First-principles data

compound & space group & method & result & measured \\
\hline
rhombohedral KScTe$_{2}$ & R$\bar{3}$m, no. 166 & LAK & conduction-band effective mass 0.71 mₑ & - \\
GaAlO3 & R3m & r2SCAN+D3(BJ) & computed minimum direct band gap 2.710 eV & GaAlO3 (alloy, R-3c): band gap = 6.45 eV (film, XPS energy-loss onset) \\